At the DFT (PBEsol) level, orthorhombic Hf1 O6 Sr2 Zr1 (Pmm2, No. 25) (at 3 GPa) shows a lattice parameter along the a axis of 4.082 Å, a b-axis lattice constant of 8.171 Å, a c-axis length of 4.114 Å, a density of 6.545 g/cm³, a mean nearest-neighbour distance of 2.159 Å and a shortest O–neighbor distance in the first coordination shell of 2.004 Å.

According to rev-vdW-DF2, cubic ditantalum silicide (Fm3̄m, No. 225) has a K_0 of 171 GPa.

According to WC, rhombohedral Ge2 Pb1 Si1 (R3m, No. 160) has a N(E) within ~0.2 eV of E_F of 0.141 states/eV per atom.

At the r2SCAN meta-GGA level, rhombohedral Al2 La1 O6 Y1 (R32, No. 155) (+3.6% uniaxial strain along [11-20], other dimensions held) shows a direction-averaged n(0) of 2.036.

According to BLYP+D3, Ga2AlPAs2 (Imm2) (remark: doubtful: it includes the strain energy of another functional's geometry) has an E_f of -0.59 eV atom⁻¹.

At the DFT (PBE) level, α-tungsten disilicide (remark: doubtful: it includes the strain energy of another functional's geometry) shows an E_f of -0.35 eV atom⁻¹. Experimentally, it has a formation enthalpy of -22.4 kcal/mol (298 K).

At the BLYP level, orthorhombic sodium antimonate (Cmcm, No. 63) (remark: doubtful) shows a harmonic average of the effective mass of holes over crystal directions of 1.468 m_e.

At the DFT (PBEsol) level, HfMnB (P-62m) shows a volume per atom of 12.0 Å³/atom.

According to AM05, cubic Au2 Ca1 In1 (Fm3̄m, No. 225) (remark: without LO-TO splitting) has a highest phonon wavenumber at q = 0 (without LO–TO splitting) of 203 1/cm.

According to DFT (PBEsol), trigonal Nb1 P2 Ta1 (P3̄m1, No. 164) has a N(E) within ~0.2 eV of E_F of 0.500 states/eV per atom.

According to DFT-LDA, hexagonal N5 Nb4 Ta1 (P6̄m2, No. 187) (remark: doubtful: it includes the strain energy of another functional's geometry) has an E_f of -1.56 eV atom⁻¹.

At the PET-OMat-S (machine-learned potential) level, hexagonal Ge3 Hf1 Pd6 Si3 (P6̄m2, No. 187) (remark: without LO-TO splitting) shows a highest phonon wavenumber at q = 0 (without LO–TO splitting) of 367 1/cm.

According to PBEsol+U, α-bismuth ferrite (at 6 GPa) has a volume per atom of 11.6 Å³/atom. In the lab, BiFeO3 (R3c) at ambient pressure shows a volume of 12.46 Å³/atom (298 K, diffraction).

At the DFT (PBE) level, hexagonal molybdenum phosphide (+2% biaxial strain in the (10-10) plane) shows a c-axis length of 3.259 Å, a density of 7.077 g/cm³, a mean nearest-neighbour distance of 2.473 Å, a shortest Mo–neighbor distance in the first coordination shell of 2.473 Å, a maximum first-shell Mo–neighbour separation r_max of 2.491 Å and an out-of-plane strain ε_⊥ for the (101̄0) orientation of -1.528 %. When unstrained MoP (P-6m2) is measured, the density is 7.2 g/cm³ (X-ray). When unstrained MoP (WC type, P-6m2) is measured, a = 3.223, c = 3.191 Å.

According to DFT-LDA, tetragonal Cr1 O6 Os1 (P4/mbm, No. 127) has a N(E) within ~0.4 eV of E_F of 0.431 states/eV per atom.

At the LDA (VWN) level, orthorhombic Fe2 Pd1 Pt1 (Cmmm, No. 65) (at 6 GPa) shows a computed VBM–CBM gap of 0.00 eV.

At the DFT (PBEsol) level, cubic iron palladium (Pm3̄m, No. 221) (remark: not the ground state) shows a N(E) within ~0.2 eV of E_F of 1.431 states/eV per atom, an avg. Fermi velocity v_F of 2.770 10⁵ m/s, a spin polarization near the Fermi level of -85.70 %, an elastic stiffness coefficient c11 of 126.4 GPa, an elastic stiffness coefficient c12 of 211.9 GPa and an elastic stiffness coefficient c44 of 84.45 GPa.

According to DFT (PBEsol), Pt3NiAl4 (R3) (+1% uniaxial strain along [1-100]) has a volume per atom of 13.9 Å³/atom.

According to DFT (PBEsol), rhombohedral Hf1 O6 Pb2 Sn1 (R3m, No. 160) (-4.5% uniaxial strain along [11-20]) has an electron band mass of 0.34 m_e.

At the GFN1-xTB (tight binding) level, orthorhombic Al5 P4 Sb1 (Imm2, No. 44) shows a K_0 of 71 GPa.

According to PBE+D3(BJ), trigonal S2 Se1 Te1 Zn4 (P3m1, No. 156) has a harmonic average of the effective mass of holes over crystal directions of 0.277 m_e.

At the DFT (PBE) level, orthorhombic Mn2 Si3 Y3 (Cmcm, No. 63) shows a maximum atom-resolved spin moment of 2.760 μ_B.

At the HSE06 hybrid DFT level, orthorhombic Ge1 Sc2 Se1 Te3 (Imm2, No. 44) shows a computed VBM–CBM gap of 0.97 eV.

According to DFT (PBE), trigonal Mo1 Se4 Sn1 (P3m1, No. 156) (at 4 GPa) (remark: doubtful) has a N(E) within ~0.2 eV of E_F of 0.249 states/eV per atom.